HSE06 hybrid DFT run on kagome-staircase nickel orthovanadate (remark: without scattering by spins) finished: aa component of the lattice thermal conductivity tensor at room temperature (phonon Boltzmann equation, DFT-HSE06) = 9.71 W/(m·K), lattice contribution to the thermal conductivity along b at room temperature (Boltzmann transport, HSE06 hybrid functional) = 8.73 W/(m·K), c-axis κ_l at room temperature obtained by solving the BTE at the HSE06 level = 11.60 W/(m·K), HSE06-BTE average κ_lat at room temperature with no isotope scattering = 10.09 W/(m·K), highest principal lattice thermal conductivity at room temperature from the Peierls–Boltzmann equation with the HSE06 hybrid functional = 11.60 W/(m·K)
HSE06 hybrid DFT run on SrBiO3 in P21/c finished: aa component of the lattice thermal conductivity tensor at room temperature (phonon Boltzmann equation, DFT-HSE06) = 1.81 W/(m·K), lattice contribution to the thermal conductivity along b at room temperature (Boltzmann transport, HSE06 hybrid functional) = 1.73 W/(m·K), c-axis κ_l at room temperature obtained by solving the BTE at the HSE06 level = 1.77 W/(m·K), phonon mean free path at 50% cumulative lattice thermal conductivity at room temperature (BTE, HSE06) = 10.3 nm, HSE06-BTE average κ_lat at room temperature with no isotope scattering = 1.78 W/(m·K), proportion of heat-carrying phonon scattering due to 4-phonon interactions at room temperature (Peierls-Boltzmann equation, HSE06 hybrid functional) = 16.9 %
HSE06 hybrid DFT run on BiTaO4 in Pnna finished: aa component of the lattice thermal conductivity tensor at room temperature (phonon Boltzmann equation, DFT-HSE06) = 4.36 W/(m·K), lattice contribution to the thermal conductivity along b at room temperature (Boltzmann transport, HSE06 hybrid functional) = 3.34 W/(m·K), c-axis κ_l at room temperature obtained by solving the BTE at the HSE06 level = 3.21 W/(m·K), phonon mean free path at 50% cumulative lattice thermal conductivity at room temperature (BTE, HSE06) = 9.2 nm, HSE06-BTE average κ_lat at room temperature with no isotope scattering = 3.65 W/(m·K), proportion of heat-carrying phonon scattering due to 4-phonon interactions at room temperature (Peierls-Boltzmann equation, HSE06 hybrid functional) = 9.8 %
HSE06 hybrid DFT run on AsCuIn2Te2 in I-4m2 finished: aa component of the lattice thermal conductivity tensor at room temperature (phonon Boltzmann equation, DFT-HSE06) = 9.10 W/(m·K), lattice contribution to the thermal conductivity along b at room temperature (Boltzmann transport, HSE06 hybrid functional) = 9.10 W/(m·K), c-axis κ_l at room temperature obtained by solving the BTE at the HSE06 level = 5.93 W/(m·K), phonon mean free path at 50% cumulative lattice thermal conductivity at room temperature (BTE, HSE06) = 104.6 nm, HSE06-BTE average κ_lat at room temperature with no isotope scattering = 8.13 W/(m·K), proportion of heat-carrying phonon scattering due to 4-phonon interactions at room temperature (Peierls-Boltzmann equation, HSE06 hybrid functional) = 16.2 %
HSE06 hybrid DFT run on GaMg2N4Sb in Pmn21 finished: aa component of the lattice thermal conductivity tensor at room temperature (phonon Boltzmann equation, DFT-HSE06) = 77.44 W/(m·K), lattice contribution to the thermal conductivity along b at room temperature (Boltzmann transport, HSE06 hybrid functional) = 49.92 W/(m·K), c-axis κ_l at room temperature obtained by solving the BTE at the HSE06 level = 63.84 W/(m·K), phonon mean free path at 50% cumulative lattice thermal conductivity at room temperature (BTE, HSE06) = 344.2 nm, HSE06-BTE average κ_lat at room temperature with no isotope scattering = 66.79 W/(m·K), proportion of heat-carrying phonon scattering due to 4-phonon interactions at room temperature (Peierls-Boltzmann equation, HSE06 hybrid functional) = 2.4 %
HSE06 hybrid DFT run on AgLuTe2 in P3m1 finished: aa component of the lattice thermal conductivity tensor at room temperature (phonon Boltzmann equation, DFT-HSE06) = 1.01 W/(m·K), lattice contribution to the thermal conductivity along b at room temperature (Boltzmann transport, HSE06 hybrid functional) = 1.01 W/(m·K), c-axis κ_l at room temperature obtained by solving the BTE at the HSE06 level = 0.69 W/(m·K), phonon mean free path at 50% cumulative lattice thermal conductivity at room temperature (BTE, HSE06) = 38.5 nm, HSE06-BTE average κ_lat at room temperature with no isotope scattering = 0.90 W/(m·K), proportion of heat-carrying phonon scattering due to 4-phonon interactions at room temperature (Peierls-Boltzmann equation, HSE06 hybrid functional) = 26.6 %
HSE06 hybrid DFT run on Ga2OSc4 in I4/mmm (remark: without scattering by electrons; metallic, and in good metals electrons carry most of the heat; the lattice part leaves out scattering by electrons, so may be too high) finished: aa component of the lattice thermal conductivity tensor at room temperature (phonon Boltzmann equation, DFT-HSE06) = 8.09 W/(m·K), lattice contribution to the thermal conductivity along b at room temperature (Boltzmann transport, HSE06 hybrid functional) = 8.09 W/(m·K), c-axis κ_l at room temperature obtained by solving the BTE at the HSE06 level = 2.43 W/(m·K), HSE06-BTE average κ_lat at room temperature with no isotope scattering = 6.25 W/(m·K), HSE06 lattice thermal conductivity along the most conductive direction at room temperature = 8.09 W/(m·K)
HSE06 hybrid DFT run on Mg2Ge3O8 in P63mc finished: aa component of the lattice thermal conductivity tensor at room temperature (phonon Boltzmann equation, DFT-HSE06) = 15.71 W/(m·K), lattice contribution to the thermal conductivity along b at room temperature (Boltzmann transport, HSE06 hybrid functional) = 15.71 W/(m·K), c-axis κ_l at room temperature obtained by solving the BTE at the HSE06 level = 9.63 W/(m·K), phonon mean free path at 50% cumulative lattice thermal conductivity at room temperature (BTE, HSE06) = 58.1 nm, HSE06-BTE average κ_lat at room temperature with no isotope scattering = 13.96 W/(m·K), proportion of heat-carrying phonon scattering due to 4-phonon interactions at room temperature (Peierls-Boltzmann equation, HSE06 hybrid functional) = 2.1 %
HSE06 hybrid DFT run on La3GaO6 in Cmc21 finished: aa component of the lattice thermal conductivity tensor at room temperature (phonon Boltzmann equation, DFT-HSE06) = 2.59 W/(m·K), lattice contribution to the thermal conductivity along b at room temperature (Boltzmann transport, HSE06 hybrid functional) = 2.04 W/(m·K), c-axis κ_l at room temperature obtained by solving the BTE at the HSE06 level = 3.55 W/(m·K), phonon mean free path at 50% cumulative lattice thermal conductivity at room temperature (BTE, HSE06) = 36.5 nm, HSE06-BTE average κ_lat at room temperature with no isotope scattering = 2.73 W/(m·K), proportion of heat-carrying phonon scattering due to 4-phonon interactions at room temperature (Peierls-Boltzmann equation, HSE06 hybrid functional) = 7.6 %
HSE06 hybrid DFT run on ZnAl2O4 spinel in Fd-3m finished: aa component of the lattice thermal conductivity tensor at room temperature (phonon Boltzmann equation, DFT-HSE06) = 29.45 W/(m·K), lattice contribution to the thermal conductivity along b at room temperature (Boltzmann transport, HSE06 hybrid functional) = 29.45 W/(m·K), c-axis κ_l at room temperature obtained by solving the BTE at the HSE06 level = 29.45 W/(m·K), phonon mean free path at 50% cumulative lattice thermal conductivity at room temperature (BTE, HSE06) = 114.4 nm, HSE06-BTE average κ_lat at room temperature with no isotope scattering = 30.33 W/(m·K), proportion of heat-carrying phonon scattering due to 4-phonon interactions at room temperature (Peierls-Boltzmann equation, HSE06 hybrid functional) = 2.7 %; vs lab value: thermal conductivity 27.3 W/(m K) (ceramic, 97.0% dense, xenon flash)
HSE06 hybrid DFT run on MgP4 (magnesium tetraphosphide) in P21/c finished: aa component of the lattice thermal conductivity tensor at room temperature (phonon Boltzmann equation, DFT-HSE06) = 6.73 W/(m·K), lattice contribution to the thermal conductivity along b at room temperature (Boltzmann transport, HSE06 hybrid functional) = 7.89 W/(m·K), c-axis κ_l at room temperature obtained by solving the BTE at the HSE06 level = 8.95 W/(m·K), phonon mean free path at 50% cumulative lattice thermal conductivity at room temperature (BTE, HSE06) = 49.2 nm, HSE06-BTE average κ_lat at room temperature with no isotope scattering = 7.82 W/(m·K), proportion of heat-carrying phonon scattering due to 4-phonon interactions at room temperature (Peierls-Boltzmann equation, HSE06 hybrid functional) = 10.0 %
HSE06 hybrid DFT run on ordered CdTe0.8S0.2 in R3m finished: aa component of the lattice thermal conductivity tensor at room temperature (phonon Boltzmann equation, DFT-HSE06) = 4.03 W/(m·K), lattice contribution to the thermal conductivity along b at room temperature (Boltzmann transport, HSE06 hybrid functional) = 4.03 W/(m·K), c-axis κ_l at room temperature obtained by solving the BTE at the HSE06 level = 3.99 W/(m·K), phonon mean free path at 50% cumulative lattice thermal conductivity at room temperature (BTE, HSE06) = 176.2 nm, HSE06-BTE average κ_lat at room temperature with no isotope scattering = 4.06 W/(m·K), proportion of heat-carrying phonon scattering due to 4-phonon interactions at room temperature (Peierls-Boltzmann equation, HSE06 hybrid functional) = 23.9 %
HSE06 hybrid DFT run on chalcopyrite ZnSiAs2 in I-42d finished: aa component of the lattice thermal conductivity tensor at room temperature (phonon Boltzmann equation, DFT-HSE06) = 21.26 W/(m·K), lattice contribution to the thermal conductivity along b at room temperature (Boltzmann transport, HSE06 hybrid functional) = 21.26 W/(m·K), c-axis κ_l at room temperature obtained by solving the BTE at the HSE06 level = 20.75 W/(m·K), phonon mean free path at 50% cumulative lattice thermal conductivity at room temperature (BTE, HSE06) = 266.4 nm, HSE06-BTE average κ_lat at room temperature with no isotope scattering = 21.89 W/(m·K), proportion of heat-carrying phonon scattering due to 4-phonon interactions at room temperature (Peierls-Boltzmann equation, HSE06 hybrid functional) = 9.1 %; vs lab value: thermal conductivity 14 W/(m K) (300 K)
HSE06 hybrid DFT run on CuPt-ordered GaAlAs2 in R3m finished: aa component of the lattice thermal conductivity tensor at room temperature (phonon Boltzmann equation, DFT-HSE06) = 46.44 W/(m·K), lattice contribution to the thermal conductivity along b at room temperature (Boltzmann transport, HSE06 hybrid functional) = 46.44 W/(m·K), c-axis κ_l at room temperature obtained by solving the BTE at the HSE06 level = 39.24 W/(m·K), phonon mean free path at 50% cumulative lattice thermal conductivity at room temperature (BTE, HSE06) = 211.6 nm, HSE06-BTE average κ_lat at room temperature with no isotope scattering = 44.87 W/(m·K), proportion of heat-carrying phonon scattering due to 4-phonon interactions at room temperature (Peierls-Boltzmann equation, HSE06 hybrid functional) = 10.0 %; vs lab value: Al0.5Ga0.5As (alloy, F-43m): thermal conductivity 11 W/(m K) (alloy)
HSE06 hybrid DFT run on F6GaNaRb2 in Fm-3m finished: aa component of the lattice thermal conductivity tensor at room temperature (phonon Boltzmann equation, DFT-HSE06) = 2.02 W/(m·K), lattice contribution to the thermal conductivity along b at room temperature (Boltzmann transport, HSE06 hybrid functional) = 2.02 W/(m·K), c-axis κ_l at room temperature obtained by solving the BTE at the HSE06 level = 2.02 W/(m·K), phonon mean free path at 50% cumulative lattice thermal conductivity at room temperature (BTE, HSE06) = 19.1 nm, HSE06-BTE average κ_lat at room temperature with no isotope scattering = 2.02 W/(m·K), proportion of heat-carrying phonon scattering due to 4-phonon interactions at room temperature (Peierls-Boltzmann equation, HSE06 hybrid functional) = 24.0 %
HSE06 hybrid DFT run on B2GeO6Sr in R-3 finished: aa component of the lattice thermal conductivity tensor at room temperature (phonon Boltzmann equation, DFT-HSE06) = 11.09 W/(m·K), lattice contribution to the thermal conductivity along b at room temperature (Boltzmann transport, HSE06 hybrid functional) = 11.09 W/(m·K), c-axis κ_l at room temperature obtained by solving the BTE at the HSE06 level = 6.43 W/(m·K), phonon mean free path at 50% cumulative lattice thermal conductivity at room temperature (BTE, HSE06) = 45.7 nm, HSE06-BTE average κ_lat at room temperature with no isotope scattering = 9.67 W/(m·K), proportion of heat-carrying phonon scattering due to 4-phonon interactions at room temperature (Peierls-Boltzmann equation, HSE06 hybrid functional) = 5.3 %
HSE06 hybrid DFT run on CrF5Mn in C2/c (remark: without scattering by spins) finished: aa component of the lattice thermal conductivity tensor at room temperature (phonon Boltzmann equation, DFT-HSE06) = 3.03 W/(m·K), lattice contribution to the thermal conductivity along b at room temperature (Boltzmann transport, HSE06 hybrid functional) = 1.42 W/(m·K), c-axis κ_l at room temperature obtained by solving the BTE at the HSE06 level = 2.13 W/(m·K), HSE06-BTE average κ_lat at room temperature with no isotope scattering = 2.24 W/(m·K), highest principal lattice thermal conductivity at room temperature from the Peierls–Boltzmann equation with the HSE06 hybrid functional = 3.16 W/(m·K)
HSE06 hybrid DFT run on HfK2Te3 in C2/m finished: aa component of the lattice thermal conductivity tensor at room temperature (phonon Boltzmann equation, DFT-HSE06) = 0.84 W/(m·K), lattice contribution to the thermal conductivity along b at room temperature (Boltzmann transport, HSE06 hybrid functional) = 0.69 W/(m·K), c-axis κ_l at room temperature obtained by solving the BTE at the HSE06 level = 0.54 W/(m·K), phonon mean free path at 50% cumulative lattice thermal conductivity at room temperature (BTE, HSE06) = 11.4 nm, HSE06-BTE average κ_lat at room temperature with no isotope scattering = 0.68 W/(m·K), proportion of heat-carrying phonon scattering due to 4-phonon interactions at room temperature (Peierls-Boltzmann equation, HSE06 hybrid functional) = 15.9 %
HSE06 hybrid DFT run on O10Ru3Sr2 in C2 (remark: without scattering by spins, k-mesh untested) finished: aa component of the lattice thermal conductivity tensor at room temperature (phonon Boltzmann equation, DFT-HSE06) = 1.62 W/(m·K), lattice contribution to the thermal conductivity along b at room temperature (Boltzmann transport, HSE06 hybrid functional) = 3.16 W/(m·K), c-axis κ_l at room temperature obtained by solving the BTE at the HSE06 level = 3.43 W/(m·K), HSE06-BTE average κ_lat at room temperature with no isotope scattering = 2.67 W/(m·K), highest principal lattice thermal conductivity at room temperature from the Peierls–Boltzmann equation with the HSE06 hybrid functional = 3.43 W/(m·K)
HSE06 hybrid DFT run on BeZnGe2As4 in I-42m finished: aa component of the lattice thermal conductivity tensor at room temperature (phonon Boltzmann equation, DFT-HSE06) = 32.39 W/(m·K), lattice contribution to the thermal conductivity along b at room temperature (Boltzmann transport, HSE06 hybrid functional) = 32.39 W/(m·K), c-axis κ_l at room temperature obtained by solving the BTE at the HSE06 level = 24.58 W/(m·K), phonon mean free path at 50% cumulative lattice thermal conductivity at room temperature (BTE, HSE06) = 279.8 nm, HSE06-BTE average κ_lat at room temperature with no isotope scattering = 31.38 W/(m·K), proportion of heat-carrying phonon scattering due to 4-phonon interactions at room temperature (Peierls-Boltzmann equation, HSE06 hybrid functional) = 8.0 %
HSE06 hybrid DFT run on BaCa2Y6O12 in P-6 finished: aa component of the lattice thermal conductivity tensor at room temperature (phonon Boltzmann equation, DFT-HSE06) = 2.02 W/(m·K), lattice contribution to the thermal conductivity along b at room temperature (Boltzmann transport, HSE06 hybrid functional) = 2.02 W/(m·K), c-axis κ_l at room temperature obtained by solving the BTE at the HSE06 level = 5.01 W/(m·K), phonon mean free path at 50% cumulative lattice thermal conductivity at room temperature (BTE, HSE06) = 10.9 nm, HSE06-BTE average κ_lat at room temperature with no isotope scattering = 3.02 W/(m·K), proportion of heat-carrying phonon scattering due to 4-phonon interactions at room temperature (Peierls-Boltzmann equation, HSE06 hybrid functional) = 7.6 %
HSE06 hybrid DFT run on Cu2GeHgSTe3 in Cm (remark: k-mesh untested) finished: aa component of the lattice thermal conductivity tensor at room temperature (phonon Boltzmann equation, DFT-HSE06) = 1.52 W/(m·K), lattice contribution to the thermal conductivity along b at room temperature (Boltzmann transport, HSE06 hybrid functional) = 1.42 W/(m·K), c-axis κ_l at room temperature obtained by solving the BTE at the HSE06 level = 1.40 W/(m·K), HSE06-BTE average κ_lat at room temperature with no isotope scattering = 1.43 W/(m·K), highest principal lattice thermal conductivity at room temperature from the Peierls–Boltzmann equation with the HSE06 hybrid functional = 1.52 W/(m·K)
HSE06 hybrid DFT run on N3Sc2Y in P-3m1 finished: aa component of the lattice thermal conductivity tensor at room temperature (phonon Boltzmann equation, DFT-HSE06) = 16.77 W/(m·K), lattice contribution to the thermal conductivity along b at room temperature (Boltzmann transport, HSE06 hybrid functional) = 16.77 W/(m·K), c-axis κ_l at room temperature obtained by solving the BTE at the HSE06 level = 15.06 W/(m·K), phonon mean free path at 50% cumulative lattice thermal conductivity at room temperature (BTE, HSE06) = 36.8 nm, HSE06-BTE average κ_lat at room temperature with no isotope scattering = 16.20 W/(m·K), proportion of heat-carrying phonon scattering due to 4-phonon interactions at room temperature (Peierls-Boltzmann equation, HSE06 hybrid functional) = 5.8 %
HSE06 hybrid DFT run on Bi3Fe3O12SrTi in R3 (remark: without scattering by spins) finished: aa component of the lattice thermal conductivity tensor at room temperature (phonon Boltzmann equation, DFT-HSE06) = 1.98 W/(m·K), lattice contribution to the thermal conductivity along b at room temperature (Boltzmann transport, HSE06 hybrid functional) = 1.98 W/(m·K), c-axis κ_l at room temperature obtained by solving the BTE at the HSE06 level = 2.11 W/(m·K), HSE06-BTE average κ_lat at room temperature with no isotope scattering = 2.03 W/(m·K), highest principal lattice thermal conductivity at room temperature from the Peierls–Boltzmann equation with the HSE06 hybrid functional = 2.11 W/(m·K)
HSE06 hybrid DFT run on Lu2HgO4 in C2/m finished: aa component of the lattice thermal conductivity tensor at room temperature (phonon Boltzmann equation, DFT-HSE06) = 3.90 W/(m·K), lattice contribution to the thermal conductivity along b at room temperature (Boltzmann transport, HSE06 hybrid functional) = 3.25 W/(m·K), c-axis κ_l at room temperature obtained by solving the BTE at the HSE06 level = 3.46 W/(m·K), phonon mean free path at 50% cumulative lattice thermal conductivity at room temperature (BTE, HSE06) = 26.9 nm, HSE06-BTE average κ_lat at room temperature with no isotope scattering = 3.35 W/(m·K), proportion of heat-carrying phonon scattering due to 4-phonon interactions at room temperature (Peierls-Boltzmann equation, HSE06 hybrid functional) = 17.9 %
HSE06 hybrid DFT run on Ca4GeO6 in R-3c finished: aa component of the lattice thermal conductivity tensor at room temperature (phonon Boltzmann equation, DFT-HSE06) = 4.16 W/(m·K), lattice contribution to the thermal conductivity along b at room temperature (Boltzmann transport, HSE06 hybrid functional) = 4.16 W/(m·K), c-axis κ_l at room temperature obtained by solving the BTE at the HSE06 level = 6.25 W/(m·K), phonon mean free path at 50% cumulative lattice thermal conductivity at room temperature (BTE, HSE06) = 16.7 nm, HSE06-BTE average κ_lat at room temperature with no isotope scattering = 4.90 W/(m·K), proportion of heat-carrying phonon scattering due to 4-phonon interactions at room temperature (Peierls-Boltzmann equation, HSE06 hybrid functional) = 7.4 %
HSE06 hybrid DFT run on S2Sc2Se in Immm finished: aa component of the lattice thermal conductivity tensor at room temperature (phonon Boltzmann equation, DFT-HSE06) = 12.42 W/(m·K), lattice contribution to the thermal conductivity along b at room temperature (Boltzmann transport, HSE06 hybrid functional) = 9.53 W/(m·K), c-axis κ_l at room temperature obtained by solving the BTE at the HSE06 level = 6.95 W/(m·K), phonon mean free path at 50% cumulative lattice thermal conductivity at room temperature (BTE, HSE06) = 34.3 nm, HSE06-BTE average κ_lat at room temperature with no isotope scattering = 9.75 W/(m·K), proportion of heat-carrying phonon scattering due to 4-phonon interactions at room temperature (Peierls-Boltzmann equation, HSE06 hybrid functional) = 14.3 %
HSE06 hybrid DFT run on MgVO3 in Cmcm (remark: without scattering by spins) finished: aa component of the lattice thermal conductivity tensor at room temperature (phonon Boltzmann equation, DFT-HSE06) = 16.67 W/(m·K), lattice contribution to the thermal conductivity along b at room temperature (Boltzmann transport, HSE06 hybrid functional) = 13.22 W/(m·K), c-axis κ_l at room temperature obtained by solving the BTE at the HSE06 level = 16.93 W/(m·K), HSE06-BTE average κ_lat at room temperature with no isotope scattering = 15.71 W/(m·K), highest principal lattice thermal conductivity at room temperature from the Peierls–Boltzmann equation with the HSE06 hybrid functional = 16.93 W/(m·K)
HSE06 hybrid DFT run on HfSbTe in Immm (remark: without scattering by electrons; metallic, and in good metals electrons carry most of the heat; the lattice part leaves out scattering by electrons, so may be too high) finished: aa component of the lattice thermal conductivity tensor at room temperature (phonon Boltzmann equation, DFT-HSE06) = 14.10 W/(m·K), lattice contribution to the thermal conductivity along b at room temperature (Boltzmann transport, HSE06 hybrid functional) = 9.85 W/(m·K), c-axis κ_l at room temperature obtained by solving the BTE at the HSE06 level = 8.68 W/(m·K), HSE06-BTE average κ_lat at room temperature with no isotope scattering = 11.35 W/(m·K), highest principal lattice thermal conductivity at room temperature from the Peierls–Boltzmann equation with the HSE06 hybrid functional = 14.10 W/(m·K)
HSE06 hybrid DFT run on ordered Mg0.25Zn0.75O in Cm finished: aa component of the lattice thermal conductivity tensor at room temperature (phonon Boltzmann equation, DFT-HSE06) = 30.72 W/(m·K), lattice contribution to the thermal conductivity along b at room temperature (Boltzmann transport, HSE06 hybrid functional) = 36.49 W/(m·K), c-axis κ_l at room temperature obtained by solving the BTE at the HSE06 level = 30.67 W/(m·K), phonon mean free path at 50% cumulative lattice thermal conductivity at room temperature (BTE, HSE06) = 160.5 nm, HSE06-BTE average κ_lat at room temperature with no isotope scattering = 35.05 W/(m·K), proportion of heat-carrying phonon scattering due to 4-phonon interactions at room temperature (Peierls-Boltzmann equation, HSE06 hybrid functional) = 6.9 %
HSE06 hybrid DFT run on ilmenite-type potassium metaantimonate finished: aa component of the lattice thermal conductivity tensor at room temperature (phonon Boltzmann equation, DFT-HSE06) = 8.35 W/(m·K), lattice contribution to the thermal conductivity along b at room temperature (Boltzmann transport, HSE06 hybrid functional) = 8.35 W/(m·K), c-axis κ_l at room temperature obtained by solving the BTE at the HSE06 level = 2.38 W/(m·K), phonon mean free path at 50% cumulative lattice thermal conductivity at room temperature (BTE, HSE06) = 33.5 nm, HSE06-BTE average κ_lat at room temperature with no isotope scattering = 6.39 W/(m·K), proportion of heat-carrying phonon scattering due to 4-phonon interactions at room temperature (Peierls-Boltzmann equation, HSE06 hybrid functional) = 6.9 %
HSE06 hybrid DFT run on AlSbTeZn in R3m finished: aa component of the lattice thermal conductivity tensor at room temperature (phonon Boltzmann equation, DFT-HSE06) = 16.05 W/(m·K), lattice contribution to the thermal conductivity along b at room temperature (Boltzmann transport, HSE06 hybrid functional) = 16.05 W/(m·K), c-axis κ_l at room temperature obtained by solving the BTE at the HSE06 level = 14.23 W/(m·K), phonon mean free path at 50% cumulative lattice thermal conductivity at room temperature (BTE, HSE06) = 93.5 nm, HSE06-BTE average κ_lat at room temperature with no isotope scattering = 16.05 W/(m·K), proportion of heat-carrying phonon scattering due to 4-phonon interactions at room temperature (Peierls-Boltzmann equation, HSE06 hybrid functional) = 15.0 %